First-principles data

| compound | space group | case | functional | result | experimental value |
|---|---|---|---|---|---|
| Cs3CeBr6 | Fm-3m | at 1.5 GPa | PBE | net moment 0.10 μB/atom | - |
| trirutile lithium hexafluorotitanate | - | -4.5% (001) biaxial strain, out-of-plane dimension fixed | PET-MAD-S 1.6 (machine-learned potential) | energy relative to the unstrained cell 21.34 meV/atom; mean in-plane stress, positive in tension -8.191 GPa | - |
| Li$_2$HgBi | #216 | same cell size and shape as Li$_2$AuBi | r2SCAN+SOC | theoretical band gap 0.00 eV | - |
| germanium monosulfide (GeS) | #160 | +2% strain along the [0001] axis, no transverse cell relaxation | PBEsol | theoretical band gap 0.33 eV | unstrained GeS (orthorhombic layered alpha-GeS, Pnma): band gap = 1.56 eV (300 K, optical absorption) |